Computed values

formula & space group & system & observed & theory & remark & result \\
\hline
fcc metallic rhodium & - & (111) face, t_film = 6.6 Å & - & PBE & doubtful: the k-mesh, or the interpolation on it, may be too coarse & D(E) averaged from about 0.2 eV below to about 0.2 eV above E_F 1.742 states/eV per atom \\
monoclinic GeSi₃ & C2/m & (001) face, H-terminated 13.4 Å slab & - & vdW-DF-cx & - & CBM depth below vacuum 3.84 eV \\
orthorhombic MgCdZn₃Se₅ & Imm2 & - & - & LDA & - & m_e* 0.09 mₑ \\
D022 vanadium trialuminide & - & (100) face, t_film = 3.7 Å & - & r2SCAN & - & electron work function 4.47 eV \\
tetragonal TaNbSe₈I & I422 & - & - & MACE-MPA-0 (machine-learned potential) & - & ΔE_f -0.59 eV atom⁻¹ \\
trigonal Pb₂SSe & P3m1 & - & - & PBE & - & atomic volume 35.0 Å^3/atom \\
trigonal Zn₃SSeTe & P3m1 & (112̄0) face, t_film = 8.2 Å & - & PBE & - & computed E_gap 1.78 eV \\
GeCrTe₃ & - & ultrathin sheet & - & PBEsol & - & maximum site-projected spin moment 2.917 Bohr magnetons \\
beta-germanium(IV) nitride & P6₃/m & (0001) face, t_film = 6.2 Å & - & r2SCAN & - & computed E_gap 1.56 eV \\
L10 NiFe & P4/mmm & - & Fe0.5Ni0.5 (alloy, Fm-3m): saturation moment per atom 1.69 μB (experimental value quoted from Swartzendruber et al.) & PBE & - & net magnetization 1.62 Bohr magnetons per atom \\
LiAg & - & (110) surface slab, thickness of about 13 Å, with substitution of the outermost Li by Zr & - & PBE & - & electron work function 3.42 eV \\
trigonal WMoSe₃Te & P3m1 & neutral vacancy on the molybdenum sublattice (next to 3 Se and 3 Te), relative to the pure elements, supercell of 36 atoms & - & r2SCAN+D3(BJ) & - & ΔE_f 4.15 eV \\
hexagonal MoSeTe & P6̄m2 & neutral molybdenum antisite on the selenium site, 24-atom simulation cell & - & HSE06 & - & computed E_LUMO − E_HOMO 0.632 eV; maximum site-projected spin moment 2.120 Bohr magnetons \\
orthorhombic Au₂O₃ (digold trioxide) & Fdd2 & (010) face, t_film = 6.4 Å & - & r2SCAN & - & CBM depth below vacuum 6.36 eV \\
orthorhombic NbW & Cmmm & (010) face, t_film = 4.5 Å & - & LDA & - & surface energy γ 3.03 J/m2 \\
1T-hafnium disulphide & - & ultrathin sheet, 1-layer slab & - & rev-vdW-DF2 & - & m_e* 0.40 mₑ \\
trigonal Si₂CGe & P3m1 & - & - & r2SCAN & - & atomic volume 15.2 Å^3/atom \\
orthorhombic TiGe₂ (titanium digermanide) & Immm & (010) face, t_film = 7.0 Å & - & r2SCAN & doubtful: it includes the strain energy of another functional's geometry & surface energy γ 1.46 J/m2 \\
orthorhombic tin(II) selenide & Pnma & ultrathin sheet, 3 ML & bulk SnSe (orthorhombic layered, Pnma): smallest direct gap 1.06 eV (single crystal, 300 K, spectroscopic ellipsometry) & LDA (VWN) & - & computed minimum direct energy gap 0.867 eV \\
orthorhombic MoW₂Fe₃Ge₂ & Pmmm & - & - & PBE & - & atomic volume 14.0 Å^3/atom \\
orthorhombic Al₂GaAs₃ & Imm2 & (010) face, t_film = 12.2 Å & - & RPBE & - & CBM depth below vacuum 3.85 eV \\
Nb3Te4 & P63/m & (0001) surface, 7.3 Å film & - & PBE & - & surface energy γ 0.78 J/m2 \\
rock-salt InN & Fm-3m & - & InN (wurtzite, P63mc): formation enthalpy -19.3 kJ/mol & PW91 & - & ΔE_f 0.13 eV atom⁻¹ \\
diamond-cubic germanium & - & - & a = 5.65 Å (diamond, 290 K), density 5.32 g/cm³ (α) & PBE & - & a-axis lattice constant 5.770 Å; crystal density 5.023 g/cc; mean NN distance 2.498 Å; average distance from Ge to its 4 nearest neighbors 2.498 Å \\
rhombohedral AlIn₃Sb₃N & R3m & - & - & MS2 & doubtful: it includes the strain energy of another functional's geometry & ΔE_f 0.05 eV atom⁻¹ \\
orthorhombic FeNiB₂ & Amm2 & (010) face, t_film = 5.7 Å & - & PBEsol & - & electron work function 4.82 eV \\
α-quartz GeO2 & P3221 & neutral Ge vacancy, 27-atom cell & - & PBEsol & doubtful & maximum site-projected spin moment 0.618 Bohr magnetons \\
monoclinic MnPS₃ (manganese phosphorus trisulfide) & C2/m & neutral vacancy on the sulfur sublattice (site 1 of 2), relative to the pure elements, supercell of 30 atoms & - & PET-OMat-S (machine-learned potential) & doubtful: it includes the strain energy of another functional's geometry & ΔE_f 0.91 eV \\
orthorhombic ZrSnGeSiO₈ & Imm2 & - & - & PBEsol & - & m_e* 0.31 mₑ \\
CaMgSi (calcium magnesium silicide) & - & (112̄0) surface slab, ~9 Å thick, indexed on the ordered crystal's axes, outermost Mg replaced by Sc & - & PBE & - & D(E) averaged from about 0.2 eV below to about 0.2 eV above E_F 0.939 states/eV per atom \\
tetragonal Cs₂BrI & P4/mmm & (110) face, t_film = 15.5 Å & - & HSE06@PBE & - & ionization potential (IP) 5.80 eV \\
Ge2Sc2Te5 & P-3m1 & neutral Te vacancy (next to 3 Ge and 3 Sc), 36-atom cell, from the pure elements & - & rVV10 & - & ΔE_f 2.28 eV \\